Calculated properties

r²SCAN predicts that Na2HgO2 in I4/mmm has a volume of 15.2 Å³/atom. When Na2HgO2 (I4/mmm) is measured, the volume is 15.49 Å³/atom (diffraction). GGA-PBE gives rhombohedral Al-Ni compound AlNi in R-3m, no. 166 a volume of 12.6 Å³/atom. Experiment gives AlNi (Pm-3m) a volume of 11.96 Å³/atom (diffraction). GGA-PBEsol predicts that rock-salt tantalum monocarbide (at 15 GPa) has a volume of 10.5 Å³/atom. In experiments on TaC (Fm-3m) at ambient pressure, the volume is 11.04 Å³/atom (diffraction). GGA-PBEsol gives B19 MoIr in Pmma, no. 51 a volume of 14.5 Å³/atom. As measured, MoIr (Pmma) has a volume of 14.64 Å³/atom (diffraction).